Within GFN1-xTB (tight binding), TaSi$_4$CGe$_4$ (space group Imm2, orthorhombic) is found to have a volume of 19.8 Å³ per atom.
RuCo$_2$NiSi$_8$ (space group Cm, monoclinic) (pressurized to 8 GPa) was studied in PET-OMAD-S (machine-learned potential), where its volume equals 12.6 Å³ per atom.
Within PET-OMAD-S (machine-learned potential), MgZnO$_2$ (space group Pmm2, orthorhombic) is found to have a volume of 9.5 Å³ per atom.
MnPdGe (space group P-62m, hexagonal) (ferromagnetic (0001) sheets with alternating magnetization) was studied in DFT-PBE, where its volume equals 15.4 Å³ per atom. Measurements on MnPdGe (P-62m) find a volume of 15.17 Å³/atom (diffraction).
Within rigid-ion Morse (force field), CoZnO$_2$ (space group Cm, monoclinic) (biaxial ε$_∥$ = -2.25%, (001) plane) is found to have a volume of 11.5 Å³ per atom.
β-SbO2 (space group C2/c) was studied in LAK, where its volume equals 13.1 Å³ per atom. In experiments on it, the volume is 12.66 Å³/atom (diffraction).
TiNbSi4 (space group Amm2) (-3% uniaxial strain along [001]) was studied in PET-OMat-S (machine-learned potential), where its volume equals 14.5 Å³ per atom.
Within DFT-r2SCAN, Pb3Sn2ZnS6 (space group P4mm) is found to have a volume of 25.0 Å³ per atom.
WMo$_2$ (space group Fmmm, orthorhombic) was studied in EAM (force field), where its volume equals 15.8 Å³ per atom.
Within DFT-r2SCAN, KBaTiNbO6 (space group F-43m) is found to have a volume of 12.8 Å³ per atom.
Within CHGNet 0.3.0 (machine-learned potential), AuAg (space group P4/mmm, tetragonal) is found to have a volume of 18.0 Å³ per atom.
Within PBE+D3(BJ), AuGaS$_2$ (space group P3m1, trigonal) is found to have a volume of 21.9 Å³ per atom.
Within PET-MAD-S 1.6 (machine-learned potential), bismuth-I is found to have a volume of 36.8 Å³ per atom. Experiment gives Bi (R-3m) a volume of 34.99 Å³/atom (4 K, diffraction).
Within rev-vdW-DF2, WMo$_3$Te$_8$ (space group Pmm2, orthorhombic) (uniaxial strain ∥ [001]: -1%) is found to have a volume of 25.2 Å³ per atom.
PbSi$_3$C$_2$Ge$_2$ (space group P3m1, trigonal) was studied in DFT-PBE, where its volume equals 16.8 Å³ per atom.
Rb$_3$NbO$_8$ (space group I-42m, tetragonal) was studied in MACE-MPA-0 (machine-learned potential), where its volume equals 17.7 Å³ per atom.
Zr$_3$Ni$_3$Sb$_4$ (space group I-43d, cubic) (pressurized to 5 GPa) was studied in PET-OMAD-S (machine-learned potential), where its volume equals 17.7 Å³ per atom. When Zr3Ni3Sb4 (I-43d) at ambient pressure is measured, the volume is 18.60 Å³/atom (295 K, diffraction).
Within SevenNet-0 (machine-learned potential), BaCaTi$_2$O$_6$ (space group Fm-3m, cubic) (biaxial ε$_∥$ = +1.5%, (111) plane) is found to have a volume of 12.7 Å³ per atom.
TiSn$_2$N$_4$ (space group I-42d, tetragonal) was studied in DFT-PBE, where its volume equals 14.8 Å³ per atom.
Within r²SCAN+D3(BJ), cubic cadmium telluride is found to have a volume of 34.4 Å³ per atom. Experiment gives it a volume of 34.01 Å³/atom (diffraction).
Within DFT-PBEsol, Sn$_2$GeSiO$_8$ (space group I-4, tetragonal) (biaxial ε$_∥$ = +0.8%, (110) plane) is found to have a volume of 10.2 Å³ per atom.
GaAlBi$_2$ (space group P3m1, trigonal) was studied in DFT-PBEsol, where its volume equals 31.9 Å³ per atom.
Within DFT-PBE, orthorhombic strontium stannate (space group Pnma, orthorhombic) is found to have a volume of 13.7 Å³ per atom. Experiment gives it a volume of 13.13 Å³/atom (diffraction).
Ba$_2$ZrPbO$_6$ (space group Fm-3m, cubic) was studied in DFT-r2SCAN, where its volume equals 15.3 Å³ per atom.